First-principles data

Within DFT-r2SCAN, Cd substituting for Hg in Ca2HgSn (space group Fm-3m) (1 in 8) is found to have a substitution energy of 0.49 eV.
An arsenic-on-sulfur substitution (AsS) in a sheet of ordered GaSe0.5S0.5 (1 of 8 replaced) was studied in DFT-PBEsol, where its ionization potential equals 5.59 eV.
the (100) monoclinic Sc2Au2Zn3 surface (space group C2/m) (8.8 Å thin film) was studied in DFT-HSE06 (remark: doubtful: it includes the strain energy of another functional's geometry), where its surface energy equals 1.37 J/m².
orthorhombic HfTi2AlN (space group Cmcm) was studied in DFT-HSE06, where its density of states within about 0.2 eV of the Fermi level equals 0.356 states/eV per atom.
the (100) tetragonal ZrTiAs surface (space group I4/mmm) (5.6 Å thin film) was studied in DFT-r2SCAN, where its surface energy equals 1.99 J/m².
YTi2Ga2 (space group I4/mmm) was studied in PBEsol+SOC, where its net magnetic moment equals 0.31 μB per atom.
A platinum-on-gold substitution (PtAu) (next to 3 Bi, 2 In and 3 Sn) in rhombohedral Au5In5Sn2Bi3 (space group R3m) (Pt doping level: 6.67%) was studied in DFT-r2SCAN, where its density of states within about 0.4 eV of the Fermi level equals 0.391 states/eV per atom.
Within DFT-PBEsol, a cobalt-on-bismuth substitution (CoBi) (site 2 of 2) in rhombohedral barium bismuthate (1 of 6 replaced) (remark: doubtful) is found to have a substitution energy of 1.29 eV.
Within PET-OMAD-S (machine-learned potential), Hf substituting for Ca (site 1 of 3) in Ca5Y3S8 (space group R-3m) (1 in 10) is found to have a substitution energy of 2.03 eV.
Within rVV10, a vanadium-on-titanium substitution in monoclinic Ti2MnSe6 (space group C2/m) (1 of 6 replaced) is found to have a density of states within about 0.4 eV of the Fermi level of 0.451 states/eV per atom, a spin polarisation near the Fermi level of 15.28 %, a net spin moment of the cell of 10.05 μB and a largest spin moment on one atom of 2.919 μB.
the (001) cubic RhAsS surface (space group P2_13) (14.4 Å thin film) was studied in sX-LDA, where its electron affinity equals 4.86 eV.
An isolated sheet of monoclinic BiSb3S2Te4 (space group Pm) (1L) was studied in DFT (LDA) (remark: doubtful: it includes the strain energy of another functional's geometry), where its formation energy equals -0.13 eV per atom.
Within r²SCAN+SOC, the (111) surface plane of ceria (CeO2) (9.3 Å thin film) is found to have an ionization potential of 6.54 eV. In experiments on CeO2 (Fm-3m), the ionisation energy is 7.55 eV (film, (111) face, photoelectron spectroscopy).
Within revTPSS, hexagonal TaTiPtAl3 (space group P6_3mc) is found to have a volume of 15.3 Å³ per atom.
trigonal TaMoN2 (space group P-3m1) was studied in DFT-PBEsol, where its formation energy equals -0.89 eV per atom.
Within DFT-PBEsol, a silicon-on-boron substitution (SiB) (site 4 of 4) in trigonal AlB2P3 (space group P3m1) (Si doping level: 25%) is found to have a density of states within about 0.4 eV of the Fermi level of 0.218 states/eV per atom.
A neutral Cd interstitial in Pb5CdS3Se3 (space group Pmm2) (24-atom cell) was studied in DFT-HSE06, where its theoretical gap between filled and empty levels equals 0.120 eV.
PdAu2In6 (space group Immm) was studied in PET-MAD-S 1.6 (machine-learned potential), where its formation energy equals -0.36 eV per atom.
the (110) cubic ScCoPtGa surface (space group F-43m) (8.7 Å thin film) was studied in DFT-PBEsol, where its net magnetic moment equals 0.04 μB per atom.
the (100) tetragonal Cs2TcBr4I2 surface (space group I4/mmm) (7.8 Å thin film) was studied in DFT-PBEsol, where its density of states within about 0.2 eV of the Fermi level equals 1.409 states/eV per atom.
A lithium-on-magnesium substitution (LiMg) in rhombohedral MgFeBi2O6 (space group R3) (1 of 4 replaced) was studied in DFT-r2SCAN (remark: doubtful), where its density of states within about 0.4 eV of the Fermi level equals 0.208 states/eV per atom, its spin polarisation near the Fermi level equals 15.12 %, its net spin moment of the cell equals 13.6 μB and its largest spin moment on one atom equals 3.024 μB.
Within PET-OMat-S (machine-learned potential), rhombohedral Pd3Au3Ag3In4Sn2 (space group R3) is found to have a volume of 20.9 Å³ per atom.
YSc4In3N8 (space group Cm) was studied in DD-RSH-CAM, where its theoretical widest gap near the Fermi level equals 2.711 eV and its theoretical gap between filled and empty levels equals 2.711 eV.
Within DFT (LDA), the (110) cubic TaW2Mo surface (space group F-43m) (11.2 Å thin film) is found to have a work function of 4.91 eV.
Within DFT-HSE06, CaSn3Se4 (space group Pm-3m) is found to have a volume of 27.0 Å³ per atom.
Within DD-r²SCANH, a titanium-on-scandium substitution (TiSc) (site 1 of 2) in monoclinic scandium(III) selenide (space group C2/c) (1 of 12 replaced) is found to have a net spin moment of the cell of 1 μB and a largest spin moment on one atom of 0.862 μB.
tetragonal Y2SiGeO7 (space group P4_3) was studied in DFT-PBEsol, where its shear modulus (Hill average) equals 60.63 GPa, its Young's modulus (Hill average) equals 159.9 GPa, its highest zone-centre vibration of the computed cell equals 959.7 cm⁻¹, its energy of mixing from Y2Ge2O7 and Y2Si2O7 in the P43212 structure equals 1.441 meV/atom, its Poisson's ratio (Hill average) equals 0.319 and its longitudinal speed of sound in a polycrystal equals 6.961 km/s.
Mn3Ni (space group I4/mmm) was studied in PET-OMat-S (machine-learned potential), where its volume equals 11.4 Å³ per atom.
Within DFT-HSE06, the (110) surface of ZrRuFeSn (space group F-43m) (6.7 Å film) is found to have a largest spin moment on one atom of 2.758 μB.
Within rev-vdW-DF2, monoclinic NiC2N2Se2 (space group C2/m) is found to have a shear modulus (Hill average) of 13.26 GPa, a Young's modulus (Hill average) of 33.94 GPa, a largest spin moment on one atom of 1.223 μB and a Poisson's ratio (Hill average) of 0.280.
A film, in (110) orientation, of lanthanum dititanate (~12 Å thick, indexed on the ordered crystal's axes, outermost O replaced by Se) was studied in HISS, where its theoretical smallest direct gap equals 4.357 eV.
Within DFT-PBEsol, the (100) tetragonal ordered SnS0.2Se0.8 surface (space group I4/mmm) (8.4 Å thin film) is found to have a surface energy of 0.29 J/m².